| formula | symmetry | system | measured | method | remark | result |
|---|---|---|---|---|---|---|
| FrRb₃Te₂ | P4̄m2 | P substituting for Te (P_Te), 1 in 8 | - | r²SCAN | - | total magnetization of the cell 1 μ_B |
| Hf₂Pt₂S₃Se₅ | - | neutral Se vacancy defect (Vac_Se) (site 3 of 3) in a sheet, 36-atom cell | - | WC | - | calculated widest DOS gap near the Fermi level E_F 0.509 eV; calculated HOMO-LUMO energy gap ΔE_HL 0.144 eV |
| TiTa₅Pt₂ | P4̄m2 | - | - | PBEsol | - | density of states within about 0.4 eV of the Fermi energy 0.810 states/eV per atom; Hill shear modulus 112.8 GPa; Young's modulus (Voigt–Reuss–Hill average) 291.7 GPa; elastic constant C11 461.4 GPa; elastic constant C12 125.5 GPa; elastic constant C13 123.4 GPa |
| ZnPb₂SnSe₂S₂ | P2₁/m | - | - | PET-OMat-S (machine-learned potential) | - | V/N 28 A^3/atom |
| orthorhombic CuGeO₃ | - | H substituting for O (H_O) (3-fold site), 1 in 18 | undoped CuGeO3 (orthorhombic chain germanate, Pmma): band gap = 3.5 eV (optical absorption) | HSE06+D3(BJ) | not the ground state | calculated widest DOS gap near the Fermi level E_F 1.582 eV; calculated HOMO-LUMO energy gap ΔE_HL 0.905 eV; total magnetization of the cell 5 μ_B; maximum site-projected spin moment 0.778 μ_B |
| Pt₄Ni₄Ga | - | thin film exposing the (100) face, about 8 Å thick (on the ordered crystal's own axes), with Au for the outermost Ni | - | MS1 | - | density of states within about 0.2 eV of the Fermi energy 0.782 states/eV per atom |
| Rb₂SeF₄Br₂ | I4/mmm | Cs substituting for Rb (Cs_Rb), 1 in 8 | - | HSE06 | doubtful: it includes the strain energy of another functional's geometry | substitutional energy 0.0 eV |
| MoRh4 | I4/m | (110) surface, 12.8 Å film | - | HSE12 | - | density of states within about 0.2 eV of the Fermi energy 0.674 states/eV per atom |
| Ag₂Nb₃Se₆Te(010) surface | Amm2 | 10.2 Å film | - | HSE06 | doubtful: it includes the strain energy of another functional's geometry | surface energy γ 0.8 J m-2 |
| Ga4SiO8 | C2/m | (001) surface, 15.1 Å film | - | HSE06 | - | electron affinity χ 4.8 eV |
| Ta₃W₃Al₂ | R32 | - | - | SCAN | doubtful: it includes the strain energy of another functional's geometry | formation energy -0.1 eV atom⁻¹ |
| CdO(101̄0) surface | P6₃/m | 4.9 Å film | - | r²SCAN | - | ionization energy 4.5 eV |
| TiRhPtAu | I-4m2 | (100) surface, 9.9 Å film | - | r²SCAN | - | work function 4.6 eV |
| LaCu₇O₁₂ | Im3̄ | Pt substituting for Cu (Pt_Cu) (6-fold site), 1 in 14 | - | HSE06 | doubtful: the cells may be in different spin or electronic states, so their differences needn't come from the stated change | density of states within about 0.4 eV of the Fermi energy 0.246 states/eV per atom |
| Pb₂ZrTiO₆ | Pmm2 | F substituting for O (F_O) (next to 2 Ti), 16.7% F | - | r²SCAN | doubtful: the cells may differ in a second way, such as a distortion that only some of them made, so their differences needn't come from the stated change | mean dopant-site bond length (CN = 2) 2.118 Å |
| BaNi₃(112̄0) surface | R3̄m | 8.1 Å film | - | r2SCAN+rVV10 | doubtful: the cells may be in different spin or electronic states, so their differences needn't come from the stated change | work function 3.1 eV |
| InTaO4 | Cmmm | (100) surface, 10.1 Å film | - | HSE06 | - | ionization energy 7.3 eV |
| Y2IrRh | Fm-3m | Pt substituting for Ir, 1 in 8 | - | r²SCAN | - | cell parameter a 6.839 Å; mean dopant-site bond length (CN = 8) 2.980 Å; volume change per atom 0.354 % |
| Sc₈AgGa₂ | C2/m | - | - | PET-OMAD-S (machine-learned potential) | - | bulk modulus K 60 GPa |
| BaPd5Ga2 | Immm | (100) surface, 9.9 Å film | - | WC | - | density of states within about 0.2 eV of the Fermi energy 0.326 states/eV per atom |
| YTaO₄(100) surface | I4₁md | 10.4 Å film | - | PBEsol | - | ionization energy 6.6 eV |
| Sr₈Te₅Se | C2/m | - | - | PBEsol | - | density of states within about 0.4 eV of the Fermi energy 0.295 states/eV per atom; mixing energy relative to Sr₄Te₃ and Sr₄Se₃ in the R3̄m structure 6.986 meV per atom |
| La₂Sc₄Ge₃O₂(101) surface | I4/mmm | 8.4 Å film | - | r2SCAN+rVV10 | - | work function 2.7 eV |
| Tl₄SSe | P1̄ | - | - | PET-MAD-S 1.6 (machine-learned potential) | - | V/N 32 A^3/atom |